Computed values

PET-OMat-S (machine-learned potential) run on K2NaCl3 [P-3m1], neutral Cl vacancy (next to 3 K and 3 Na), 24-atom cell, from the pure elements finished: ΔEf = 4.55 eV
r²SCAN+D3(BJ)-ATM run on Pt2Ge [I4/mmm] finished: mean density of states in a window of roughly ±0.4 eV centred on EF = 0.254 states/eV per atom
HSE06@PBE run on hexagonal yttrium oxide sulfide(11-20) slab, 7.6 Å film finished: electron affinity = 1.61 eV
HSE06@PBE run on trigonal SeTe2Zn3(11-20) slab [P3m1], 6.4 Å film finished: electron affinity = 3.40 eV
r²SCAN run on chalcopyrite copper gallium selenide(110) slab, 5.9 Å film finished: calculated bandgap energy = 0.90 eV [observed: bulk CuGaSe2 (I-42d): band gap = 1.7 eV (experimental value quoted from Samanta)]
optB88-vdW run on trigonal Rh3Si2(0001) slab [P-3m1], 15.1 Å film finished: calculated bandgap energy = 0.00 eV
GGA-PBE run on rhombohedral ordered CdS0.2Se0.8(11-20) slab [R3m], 4.3 Å film finished: ⟨dNN⟩ = 2.570 angstrom, z_max − z_min of the slab's atomic positions = 2.677 angstrom, min. internuclear distance = 2.483 angstrom
HSE06@PBE run on cubic CaGeMg(110) slab [F-43m], 4.8 Å film finished: ionization potential = 3.46 eV
GGA-PBE run on fcc cobalt metal finished: mean density of states in a window of roughly ±0.4 eV centred on EF = 1.114 states/eV per atom, spin polarization ratio near the Fermi energy = -65.58 %, largest atomic spin magnetic moment = 1.641 Bohr magnetons [observed: Co (cubic close-packed (fcc), nanocrystalline, Fm-3m): ordered moment = 1.8 μB (film, 21.6 nm, for Co, 300 K, SQUID magnetometry)]
GGA-PBE run on trigonal GeSi2(11-20) slab [P3m1], 5.8 Å film, hydrogen-capped (remark: doubtful: it includes the strain energy of another functional's geometry) finished: surface energy referenced to the bulk and molecular H2 = 0.178 J m-2
GGA-PBE run on B2 rhodium aluminide [Pm-3m], point defect Ni(Rh), 1 in 16 finished: cell length a = 2.996 angstrom, ⟨dNN⟩ (dopant site, 8-fold coordination) = 2.569 angstrom, volume change per atom = -0.470 %
GGA-PBE run on PtNiZn2, (110) film, about 9 Å thick ({101} on the underlying tetragonal axes) finished: work function = 4.84 eV
r²SCAN run on trigonal CaMn2Sb2 [P-3m1], point defect Ca(Sb)[0], under -2.4% of biaxial strain in the (0001) plane (on the ordered crystal's own axes), 30-atom cell, from the pure elements (remark: doubtful: it includes the strain energy of another functional's geometry) finished: ΔEf = 4.64 eV
r²SCAN run on rhombohedral Cu3InO2(0001) slab [R-3m], 13.0 Å film finished: surface energy σ = 0.13 J m-2
WC run on trigonal MnNiTe2(10-10) slab [P-3m1], 14.1 Å film finished: mean density of states in a window of roughly ±0.2 eV centred on EF = 0.541 states/eV per atom, spin polarization ratio near the Fermi energy = 17.86 %, largest atomic spin magnetic moment = 4.101 Bohr magnetons
GGA-PBEsol run on orthorhombic Hf2N4NbZr [Cmmm], point defect F(N) (next to 4 Hf, 1 Nb and 1 Zr), 1 in 16 finished: mean density of states in a window of roughly ±0.4 eV centred on EF = 0.349 states/eV per atom